When trigonal SnSiC₂ in #156 (biaxial ε∥ = -0.75%, (0001) plane) is calculated with RPBE+D3, the calculated VBM–CBM gap is 1.61 eV.

We ran PET-OMAD-S (machine-learned potential) on orthorhombic Ru₂Y₂GeSi in #31 and found that its formation enthalpy is -0.81 eV atom⁻¹.

When tetragonal Sn₃GeO₈ in #121 (at a pressure of 15 GPa) is calculated with LDA, the calculated Eg^dir is 1.742 eV.

We ran MACE-MPA-0+D3(BJ) (machine-learned potential) on rhombohedral Al₂Ga₃PAs₄ in #160 (+2% [0001] uniaxial strain) and found that its mean atomic volume is 22.5 A^3/atom.

We ran HSE on monoclinic In₈P₃As₅ in #6 (Pm-type order, 54% pairs of dissimilar atoms) (remark: doubtful: it includes the strain energy of another functional's geometry) and found that its energy relative to the Pm ordering with 46% unlike pairs is -0.603 meV atom⁻¹.

When monoclinic AlScSi₂O₇ in #5 (+1.5% (100) biaxial strain, out-of-plane dimension fixed) is calculated with HSE, the calculated VBM–CBM gap is 6.42 eV.

We ran PET-OMat-S (machine-learned potential) on cubic SnPd₃ in #221 (same cell size and shape as Ti₃Sn) and found that its vL (polycrystal) is 3.694 km/s, its S-wave velocity of the polycrystalline material is 1.967 km/s and its Debye temperature derived from elastic moduli is 249.8 K.

When monoclinic SnAl₄Cu₄Pd in #8 is calculated with PET-OMat-S (machine-learned potential), the min. optical phonon freq. at Γ (imag. as negative) is 85.76 cm⁻¹.

We ran GGA-PBEsol on tetragonal TiCa₂SiO₆ in #123 (P4/mmm-type order, 33% pairs of dissimilar atoms) and found that its E − E(Fm-3m ordering) is 60.25 meV atom⁻¹.

We ran GGA-PBEsol on rhombohedral SnGaO₂ in #166 (at a pressure of 7.5 GPa) and found that its DOS near EF (about ±0.2 eV) is 0.100 states/eV per atom.

When cubic BiSi₃ in #229 is calculated with LDA (VWN), the DOS near EF (about ±0.2 eV) is 0.553 states/eV per atom.

We ran GGA-PBEsol on rhombohedral VNbLi₂O₆ in #146 and found that its theoretical density is 4.092 g/cm³, its mean nearest-neighbour (NN) spacing is 1.854 Å, its a-axis lattice constant is 5.038 Å, its lattice parameter c is 14.05 Å and its avg. NN distance at the V site (6 neighbors) is 1.904 Å.

We ran MACE-MPA-0 (machine-learned potential) on trigonal MoWN₂ in #164 and found that its B0 is 451 GPa.

When orthorhombic InAlTi₆C₂ in #51 (biaxial ε∥ = +3%, (100) plane) is calculated with PET-OMat-S (machine-learned potential), the mean atomic volume is 15.6 A^3/atom.

When rhombohedral AlGa₄As₂Sb₃ in #160 is calculated with PET-MAD-S 1.6 (machine-learned potential), the B0 is 55 GPa.

When Hf2TiGeO8 in P2 is calculated with GGA-PBE, the calculated VBM–CBM gap is 2.97 eV.

We ran GGA-PBEsol on cubic Sn₃Sb₂ in #224 (biaxial ε∥ = +2%, (001) plane) and found that its theoretical density is 5.659 g/cm³, its mean nearest-neighbour (NN) spacing is 3.059 Å, its shortest Sb nearest-neighbour distance is 3.059 Å, its longest Sb–neighbour distance in the first coordination sphere is 3.059 Å and its relative change in the (001) interplanar spacing is -3.774 %.

We ran GGA-PBEsol on orthorhombic NbTiGe₂Si₂ in #22 (+1% [010] uniaxial strain) and found that its longest Ge–neighbour distance in the first coordination sphere is 2.868 Å and its mean ε_trans is -0.093 %.

We ran GGA-PBE on cubic Ti₂Co in #225 and found that its mean atomic volume is 16.2 A^3/atom. Measurements on Ti2Co (Fd-3m) find a volume of 12.70 Å³/atom (diffraction).

When orthorhombic SnGe₂SiO₈ in #65 (-1.5% [100] uniaxial strain) is calculated with GGA-PBEsol, the static dielectric constant ε0 is 14.5.

When In2GaAlN4 in I-4 is calculated with LAK, the me* is 0.17 m₀.

When monoclinic WTi₃Si₂V₂ in #6 is calculated with revTPSS (remark: doubtful: it includes the strain energy of another functional's geometry), the formation enthalpy is -0.22 eV atom⁻¹.

When HfNbN2 in P4/mmm is calculated with GGA-PBEsol (remark: doubtful), the average electron speed at the Fermi level is 8.636 10⁵ m/s.

When orthorhombic Ti₂SrBaO₆ in #25 (+1.5% [100] uniaxial strain) is calculated with GGA-PBEsol (remark: doubtful), the hole effective mass (harmonic mean over directions) is 1.138 m₀.